First-principles data

| Compound | Symmetry | Theory | Volume per atom [Å³ per atom] | experiment |
|---|---|---|---|---|
| rock-salt terbium(III) nitride | - | HSEsol | 14.6 | volume = 15.01 Å³/atom (diffraction) |
| gamma-CuTi-type TiAg | - | PET-MAD (a learned potential that was trained on r2SCAN), at its own relaxed structure and not DFT's | 17.2 | TiAg (P4/mmm): volume = 17.17 Å³/atom (diffraction) |
| iron trigallide (FeGa3) | P4_2/mnm, no. 136 | revPBE | 16.4 | volume = 16.07 Å³/atom (diffraction) |
| GdVO4 | I41/amd | HSEsol | 13.4 | volume = 13.63 Å³/atom (diffraction) |
| copper(II) aluminate (CuAl2O4) | Fd-3m, no. 227 | revPBE+D3 | 9.5 | volume = 9.40 Å³/atom (diffraction) |
| cubic barium metastannate | Pm-3m, no. 221 | LAK | 14.5 | volume = 13.87 Å³/atom (diffraction) |
| Heusler Co2FeGe | Fm-3m, no. 225 | PBE+D3 | 11.4 | - |
| TmAu3 | Pmmn | PBE0 | 19.3 | volume = 18.83 Å³/atom (diffraction) |
| CsSc(SeO3)2 | Pnma | optB86b-vdW | 17.0 | volume = 17.12 Å³/atom (298 K, diffraction) |
| tetragonal potassium acid fluoride | - | PBE0 | 13.8 | volume = 13.68 Å³/atom (diffraction) |
| Heusler Ru2HfSn | Fm-3m, no. 225 | AM05 | 16.1 | - |
| zirconium tin carbide MAX phase | - | vdW-DF3-opt2 | 17.9 | - |
| K2Te | Fm-3m | r2SCAN+D3 | 44.4 | volume = 45.15 Å³/atom (diffraction) |
| FeB-type lanthanum monosilicide | Pnma, no. 62 | DFT-PBEsol | 24.8 | volume = 25.16 Å³/atom (diffraction) |
| zirconium(III) iodide (ZrI3) | Pmmn, no. 59 | r2SCAN+rVV10 | 38.4 | ZrI3 (P63/mcm): volume = 37.78 Å³/atom (diffraction) |
| C15 TaCo2 | - | optB86b-vdW | 12.4 | volume = 12.59 Å³/atom (diffraction) |
| La-4310 (La4Ni3O10) | Cmce, no. 64 | PBE+U | 12.8 | volume = 12.16 Å³/atom (diffraction) |
| CaMn2O4 | Pbcm | DFT (LDA) | 10.1 | volume = 10.89 Å³/atom (293 K, diffraction) |
| tetragonal scheelite bismuth vanadium tetraoxide | I4_1/a, no. 88 | optB88-vdW | 12.9 | BiVO4 (Pbcn): volume = 13.51 Å³/atom (diffraction) |
| lithium iodate (LiIO3) | P6_3, no. 173 | DFT-PBEsol | 12.9 | volume = 13.44 Å³/atom (diffraction) |
| B2 ScCu | Pm-3m | HSE06+D3 | 16.3 | volume = 17.26 Å³/atom (diffraction) |
| Ni2TaAl | Fm-3m, no. 225 | r2SCAN+D3 | 12.9 | - |
| potassium trihydrogen selenite (KH3Se2O6) | Pbcn, no. 60 | DFT-PBE | 14.9 | - |
| FeB-type TiSi | Pnma | DFT (LDA) | 14.2 | - |
| Sc5Ga3 | P63/mcm | MACE-MPA-0 (a learned potential that was trained on PBE), at its own relaxed structure and not DFT's | 21.3 | - |
| Li2ZnGe | F-43m | r2SCAN0 | 14.1 | volume = 14.28 Å³/atom (diffraction) |
| HoAu3 | Pmmn, no. 59 | PET-OMat (a learned potential that was trained on PBE), at its own relaxed structure and not DFT's | 19.9 | volume = 19.13 Å³/atom (diffraction) |
| Cs2ZnGe3Se8 | P2_12_12_1, no. 19 | DFT-PBE | 34.2 | volume = 30.14 Å³/atom (293 K, diffraction) |
| rock-salt iron monoxide | - | BLYP | 10.3 | volume = 10.12 Å³/atom (298 K, diffraction) |
| Ruddlesden-Popper Sr2TiO4 | I4/mmm | DFT-HSE06 | 13.5 | volume = 13.58 Å³/atom (diffraction) |
| CsTmCdTe3 | Cmcm, no. 63 | DFT-HSE06 | 38.0 | volume = 36.54 Å³/atom (293 K, diffraction) |
| caesium silver antimony chloride double perovskite | Fm-3m, no. 225 | HSEsol | 29.7 | volume = 30.32 Å³/atom (213 K, diffraction) |